DFT results

DFT (PBE) gives orthorhombic KRbPd<sub>3</sub>Te<sub>4</sub> in Fdd2, no. 43 an average distance d<sub>avg</sub> from K to the 15 nearest atoms of 3.958 angstrom.

DFT (PBEsol) predicts that MgCdO2 in P4/mmm has a modulus of rigidity (Hill average) of 69.55 GPa, an E<sub>VRH</sub> of 180.7 GPa, a ν<sub>H</sub> of 0.299, a polycrystalline longitudinal sound velocity of 6.338 km/s, a speed of sound (shear waves, polycrystal) of 3.392 km/s and a Debye temperature Θ<sub>D</sub> from the average sound velocity of 498.5 K.

In the lab, bulk PbBr2 (Pnma) shows a band gap of 4.23 eV (from exciton spectrum). r2SCAN meta-GGA gives a two-dimensional (2D) nanosheet of trigonal PbBr<sub>2</sub> in P-3m1, no. 164 (1 layer thick) a calculated E<sub>gap</sub> of 3.24 eV.

DFT (PBE) gives hexagonal HfMoN<sub>2</sub> in P-6m2, no. 187 a formation energy per atom of -0.91 eV atom⁻¹.

HSE06 hybrid DFT gives a slab cut parallel to the (001) plane of TiO<sub>2</sub> (thickness ≈ 9 Å, S substituted for the outermost O) a calculated direct gap E<sub>g</sub>,dir of 3.341 eV.

DFT (PBEsol) gives Br substituting for Se in Se in P3121 (1 in 27) (remark: doubtful) a total spin moment per cell of 0.166 Bohr magnetons and a largest on-site spin moment of 0.028 Bohr magnetons.

MACE-MPA-0 (machine-learned potential) predicts that Ba2TaSnO6 in P4/mmm has a B<sub>0</sub> of 99 GPa.

r2SCAN+D3(BJ) predicts that monoclinic Ta<sub>2</sub>PdSe<sub>6</sub> in C2/m, no. 12 has a volume of 22.2 Å^3/atom.

r2SCAN+D3(BJ) predicts that a sheet of WMoS3Te in Pm (1 layer) (remark: doubtful) has an electron affinity of 4.40 eV.

DFT (PBE) gives a two-dimensional (2D) nanosheet of trigonal Pt<sub>2</sub>S<sub>2</sub>SeTe in P3m1, no. 156 (1 layer thick) (remark: doubtful) an electron affinity of 5.06 eV.

MACE-MPA-0 (machine-learned potential) gives monoclinic CoAgCu in P2<sub>1</sub>/m, no. 11 a formation energy per atom of 0.27 eV atom⁻¹.

DFT (PBEsol) predicts that CdHgSTe in R3m has a wavenumber of the lowest-lying optical phonon at the Brillouin zone centre (negative if imaginary) of 23.41 cm^-1.

DFT (PBE) predicts that trigonal Sr<sub>3</sub>Zr<sub>2</sub>NbO<sub>9</sub> in P-3m1, no. 164 (remark: doubtful) has a DOS within ~0.4 eV of E<sub>F</sub> of 0.200 states/eV per atom.

DFT-LDA predicts that the (0001) surface of W3Mn in R-3m (3.6 Å film) has a magnetization M of 0.11 μB per atom.

DFT (PBEsol) predicts that a neutral La vacancy in LaYO3 in P3m1 (30-atom cell, from the pure elements) has a defect formation energy of 12.61 eV.

Experimentally, HgTe (F-43m) has an electron affinity of 5.5 eV. r2SCAN meta-GGA gives a (110)-oriented surface of cubic HgTe in F-43m, no. 216 (slab thickness = 4.6 Å) an electron affinity of 3.65 eV.

DFT (PBE) gives rhombohedral La<sub>2</sub>WO<sub>6</sub> in R-3, no. 148 a calculated direct gap E<sub>g</sub>,dir of 3.111 eV.

When the (100) surface of Ga2O3 (C2/m) is measured, the electron affinity is 4 eV (single crystal, (100) face, photoemission spectroscopy). PBE+D3(BJ) predicts that a (100)-oriented surface of β-Ga<sub>2</sub>O<sub>3</sub> (slab thickness = 5.9 Å) has an electron affinity of 4.57 eV.

PBE+D3(BJ) gives monoclinic In<sub>5</sub>GaSe<sub>6</sub> in Cm, no. 8 an average spacing between adjacent layers of 8.243 angstrom.

DFT (PBEsol) predicts that a neutral missing Y atom in tetragonal ScY<sub>2</sub>AlN<sub>4</sub> in P-42m, no. 111 (32-site supercell) has a total spin moment per cell of 3 Bohr magnetons and a largest on-site spin moment of 0.399 Bohr magnetons.

HSE06@PBE predicts that rhombohedral Li<sub>2</sub>TaNbO<sub>6</sub> in R3, no. 146 has a calculated E<sub>gap</sub> of 5.44 eV.

PET-MAD-S 1.6 (machine-learned potential) gives a (11-20)-oriented surface of rhombohedral SnSiGe<sub>2</sub> in R3m, no. 160 (hydrogen-terminated film, 6.2 Å thick) a surface energy referenced to the bulk and molecular H<sub>2</sub> of 0.346 J m-2.

GW (G0W0@PBEsol) predicts that monoclinic SnGeO<sub>4</sub> in P2<sub>1</sub>/c, no. 14 has a calculated E<sub>gap</sub> of 1.33 eV.

DFT (PBEsol) gives InGaAl2Sb4 in Pm, monoclinic a modulus of rigidity (Hill average) of 26.24 GPa, an E<sub>VRH</sub> of 67.04 GPa, a ν<sub>H</sub> of 0.278, a calculated Vickers hardness (empirical relation) of 3.962 GPa, a polycrystalline longitudinal sound velocity of 4.147 km/s and a speed of sound (shear waves, polycrystal) of 2.301 km/s.

Measurements on WC (P-6m2) find a band gap of 0 eV (a metal, no gap). DFT (PBE) predicts that WC in F-43m has a calculated E<sub>gap</sub> of 0.00 eV.

DFT (PBE) gives the (010) surface of ZrGeO4 in Cmmm (6.7 Å film) an electron affinity of 5.57 eV.

r2SCAN meta-GGA gives a (110)-oriented surface of half-Heusler ScNiSb (slab thickness = 14.9 Å) (remark: doubtful: it includes the strain energy of another functional's geometry) a surface energy per unit area of 1.53 J m-2.

SevenNet-l3i5 (machine-learned potential) gives HfZr2CN2 in I4mm a modulus of rigidity (Hill average) of 133.7 GPa, an E<sub>VRH</sub> of 340.6 GPa, a C<sub>11</sub> of 418.4 GPa, a C<sub>12</sub> of 192.8 GPa, a C<sub>13</sub> of 144.5 GPa and a C<sub>33</sub> of 458.0 GPa.

As measured, NbAs (I41md) has a volume of 17.39 Å³/atom (diffraction). PET-OMat-S (machine-learned potential) gives tetragonal NbAs in I4<sub>1</sub>md, no. 109 a volume of 17.9 Å^3/atom.

MACE-MPA-0 (machine-learned potential) predicts that trigonal In<sub>3</sub>P<sub>2</sub>As in P3m1, no. 156 has a formation energy per atom of -0.23 eV atom⁻¹.

PET-OMat-S (machine-learned potential) gives a (010)-oriented surface of orthorhombic TaW in Cmme, no. 67 (slab thickness = 6.9 Å) a surface energy per unit area of 2.78 J m-2.

vdW-DF-cx gives a (11-20)-oriented surface of hexagonal Al<sub>4</sub>P<sub>2</sub>S<sub>3</sub> in P-6m2, no. 187 (slab thickness = 15.1 Å) (remark: doubtful: it includes the strain energy of another functional's geometry) a surface energy per unit area of 0.85 J m-2.